DFT results

compound; symmetry; case; functional; remark; result; measured
MnNi5; Cmmm; -; r2SCAN meta-GGA; -; "G 100 GPa; modulus of elasticity in tension 255 GPa"; -
LiSc4O5; I4/m; (110) surface plane; r2SCAN meta-GGA; -; WF 2.67 eV; -
TaNiP; P-62m; -; r2SCAN meta-GGA; -; "G 95 GPa; modulus of elasticity in tension 251 GPa"; -
Sn3Te4; R-3m; -; HSE06 hybrid DFT; -; calculated Eg 0.00 eV; -
Sr2YTaO6; I4/m; -; r2SCAN meta-GGA; -; "density ρ 6.36 g cm⁻³; energy relative to competing phases 16 meV/atom; cohesion energy 6.73 eV/atom"; -
Ca5Y3Se8; R-3m; -; r2SCAN meta-GGA; -; magnetic moment per atom 0.00 μB/atom; -
Ti2CuIn; I4/mmm; -; r2SCAN meta-GGA; -; magnetic moment per atom 0.00 μB/atom; -
Hf2Ga; I4/mcm; (103) surface plane; r2SCAN meta-GGA; -; WF 3.75 eV; -
Tl2HgSiTe4; I-42m; -; DD-RSH-CAM with spin-orbit coupling; -; calculated DD-RSH-CAM direct–fundamental gap difference Eg,dir − Eg 0.05 eV; -
NaV2O4; Pmmn; -; r²SCAN+U; the magnetic order is undecided; "maximum magnetic moment on an individual atom 1.37 Bohr magnetons; net magnetization 0.42 T; energetic preference for ferromagnetism over the lowest-lying alternative ordering 0.0 meV per magnetic atom"; -
CaCo2As2; I4/mmm; -; r2SCAN meta-GGA; -; "maximum magnetic moment on an individual atom 0.86 Bohr magnetons; net magnetization 0.24 T; abs(P(EF)) 16 %; energetic preference for ferromagnetism over the lowest-lying alternative ordering 9 meV per magnetic atom"; ordered moment = 0.37 μB (for Co, 10 K, saturation magnetisation)
K2HgSiTe4; I-42m; -; r²SCAN+rVV10; -; "density ρ 5.22 g cm⁻³; energy relative to competing phases -21 meV/atom; cohesion energy 2.83 eV/atom"; -
Pu3Co; Cmcm; -; r2SCAN meta-GGA; -; volume per atom 23.5 Å³/atom; volume = 21.98 Å³/atom (diffraction)
Hf2Mn3Ir; R-3m; -; r²SCAN+DMFT at 600 K with a fixed double counting, paramagnetic; -; "gap in the paramagnetic DMFT spectral function 0.0 eV; largest equal-time local moment along one axis in DMFT 2.43 Bohr magnetons; long-time μ_loc (DMFT) 1.39 Bohr magnetons"; -
La2WO6; I-42m; -; r2SCAN meta-GGA; -; "density ρ 6.18 g cm⁻³; energy relative to competing phases 105 meV/atom; cohesion energy 6.82 eV/atom"; -
MgZn2P2; P-3m1; -; AFQMC on cohesion (with the RPA's size correction); -; "AFQMC cohesive energy 2.67 eV/atom; correlation share of E_coh 51.5 %"; -
Ca2Ni3O8; C2/m; -; HSE06 hybrid DFT; -; calculated lowest direct bandgap 2.72 eV; -
Mg2HgTe3; Cc; -; HSE06 hybrid DFT; -; "HSE06 Young's modulus 37 GPa; G 14 GPa; elastic bulk modulus 38 GPa; G_min 8.5 GPa; ratio of minimum linear compressibility to volume compressibility 32.7 %"; -
half-Heusler MgPtSb; -; -; r2SCAN meta-GGA; -; ΔE (ZrBeSi-type phase − this phase) 348 meV/atom; -
Na2Pb3S4; C2/c; -; r²SCANh; -; formation enthalpy -0.81 eV/atom; -
Li3YBi2; P-3m1; -; HSE06 with spin-orbit coupling; -; "HSE06 band gap reduction due to spin-orbit coupling 0.00 eV; band gap calculated using HSE06 without spin–orbit coupling 0.00 eV"; -
post-titanite CaGe2O5; -; -; r2SCAN meta-GGA; -; "G 92 GPa; modulus of elasticity in tension 234 GPa"; -
C1b MnNiSb; -; -; r2SCAN meta-GGA; -; formation enthalpy -0.38 eV/atom; -
LaAlSi2; P-3m1; (10-12) surface plane; r2SCAN meta-GGA; -; surface energy σ 0.78 J/m2; -
Ag2ZrTeO6; R3; -; r2SCAN meta-GGA; -; formation enthalpy -1.55 eV/atom; -
Fe; I-43m; double counting: fixed, bands: r2scan, kelvin: 600; r²SCAN+DMFT at 600 K with a fixed double counting; -; "spectral weight on magnetic ions normalised to the total at the poorer edge of the DMFT energy gap, assigned 0 if there is no gap or a broad band sets it 0.00 %; mean persistent Fe moment (DMFT) 1.29 Bohr magnetons"; -
BaAuO2; C2/m; -; r2SCAN meta-GGA; -; "density ρ 8.42 g cm⁻³; energy relative to competing phases 54 meV/atom; cohesion energy 4.42 eV/atom"; -
BaNb2O3(AsO4)2; R-3m; -; HSE06 hybrid DFT; -; "calculated lowest direct bandgap 3.65 eV; calculated energy gap including spin-orbit interaction 3.62 eV"; -
Ti3NbAl2; P-3m1; (10-12) surface plane; DFT (PBEsol); -; WF 4.31 eV; -
Ti2Sn3O10; P-42_1m; (110) surface plane; r2SCAN meta-GGA; -; surface energy σ 0.98 J/m2; -
Sr2PbO4; Pbam; -; r2SCAN meta-GGA; -; volume per atom 15.7 Å³/atom; volume = 15.47 Å³/atom (diffraction)
HgWO4; C2/c; -; r²SCAN+U; -; "density ρ 9.08 g cm⁻³; energy relative to competing phases 6 meV/atom"; density = 9.212 g/cm³ (monoclinic)